First-principles data

We ran DFT (r2SCAN) on In6PtK (No. 123) and found that its width of the hyperbolic energy window is 0.00 eV, its chroma √(a*² + b*²) is 1, its CIE L* is 83.4, its a* (redness/greenness) is 0.00, its colour coordinate b* is -1 and its lowest principal plasma energy is 3.44 eV.
When Zr3Si2(310) (No. 127) is calculated with DFT (r2SCAN), the electron work function is 3.78 eV.
When Ca2Ta2O7 (Fd-3m) (temperature: 300) is calculated with Boltzmann equation in PET-MAD, on a structure that the potential relaxed and DFT didn't, the isotropic average of the lattice thermal conductivity κ_l at room temperature from MLP-based BTE calculations is 3.34 W/m-K, the MLIP-BTE lattice thermal conductivity κ_L in the best-conducting direction at room temperature is 3.34 W/m-K, the lattice thermal conductivity along the least conductive direction at room temperature (BTE, machine-learned potential) is 3.34 W/m-K, the κ_L anisotropy (max/min) at room temperature from the phonon BTE with an ML potential is 1.00, the average isotopically pure lattice thermal conductivity at room temperature (BTE, machine-learning potential) is 3.35 W/m-K and the average phonon broadening relative to mode frequency at room temperature from the BTE with a machine-learning force field is 3.77 %.
We ran DFT (r2SCAN) on Ga3NiHf2(010) (No. 8) (spin polarisation off) and found that its electron work function is 4.46 eV.
We ran hybrid DFT (HSE06) on Cd2MgSe2S (No. 36) (temperature: 300) and found that its c-axis lattice thermal conductivity at room temperature from the Boltzmann transport equation with HSE06 is 5.47 W/m-K.
When Sr-åkermanite (distrontium magnesium disilicate) is calculated with hybrid DFT (HSE06), the computed band gap is 6.32 eV. Measurements on it find an optical gap of 7.29 eV (powder, 10 K, host exciton peak in synchrotron VUV excitation spectrum).
We ran r2SCAN+U on rhodonite (manganese(II) metasilicate) (remark: the magnetic order is undecided) and found that its maximum magnetic moment on an individual atom is 4.26 μ_B, its magnetization is 0.20 T and its energy of the lowest non-ferromagnetic order relative to the ferromagnetic state is -6 meV per magnetic atom.
When lutetium orthoarsenate (No. 88) (temperature: 300, grain: 20, mass of: As, mass: 50.9) is calculated with Boltzmann equation in r2SCAN, with As's mass set to 50.9, the directionally averaged κ_L at room temperature from the r2SCAN phonon BTE with one element's mass altered is 9.24 W/m-K, the phonon thermal conductivity κ_ph in the highest-κ direction at room temperature, from the Boltzmann equation with r2SCAN and a modified mass for one element is 10.35 W/m-K, the lattice thermal conductivity along the least conductive direction at room temperature (BTE, r2SCAN, one element's atomic mass modified) is 7.01 W/m-K, the ratio of maximum to minimum directional lattice thermal conductivity at room temperature from the Boltzmann transport equation with r2SCAN and an altered atomic mass for one element is 1.48, the direction-averaged κ_L at room temperature without isotope scattering (r2SCAN phonon BTE, modified atomic mass for one element) is 9.25 W/m-K and the mean relative phonon linewidth at room temperature (BTE, r2SCAN, one element's mass changed) is 1.10 %.
When In2GeS (No. 122) is calculated with AMSET without the carriers' screening of phonons (r2SCAN's bands fitted to HSE06's, with spin-orbit coupling), the AMSET-calculated hole mobility μ_h at room temperature is 41 cm2/V·s, the p-type PF_max (AMSET, 300 K) is 29.5 μW/(cm K²), the AMSET thermopower at room temperature for 10¹⁹ cm⁻³ hole doping is 418 uV/K, the peak p-type ZT at room temperature with an assumed lattice thermal conductivity is 0.54, the AMSET hole mobility along the second-best axis at room temperature is 42 cm2/V·s and the 1/τ_POP (holes, pure crystal, 300 K) is 38.4 per ps.
We ran DFT (r2SCAN) on AlGeTe (No. 166) and found that its shear modulus G is 16 GPa and its modulus of elasticity in tension is 38 GPa.
When Mn6TmGe6(10-11) (No. 191) is calculated with DFT (r2SCAN), the surface energy σ is 1.41 J m⁻².
When TaW (Imma) is calculated with DFT (r2SCAN), the cell volume per atom is 16.8 Å³/atom.
We ran DFT (r2SCAN) on Cu4ErGe2 (No. 136) and found that its B_0 is 123 GPa.
We ran DFT (r2SCAN) on InAuSe2(211) (No. 122) (remark: perhaps lowered by a distortion) and found that its surface energy σ is 0.20 J m⁻².
We ran DFT (r2SCAN) on the (111) surface of Ti5In4Al (P4/mmm) and found that its electron work function is 3.99 eV.
We ran r2SCAN's bands fitted to HSE06's (with spin-orbit coupling) on diarsenic pentasulfide (No. 43) and found that its HSE06+SOC band gap of the bands used is 2.97 eV.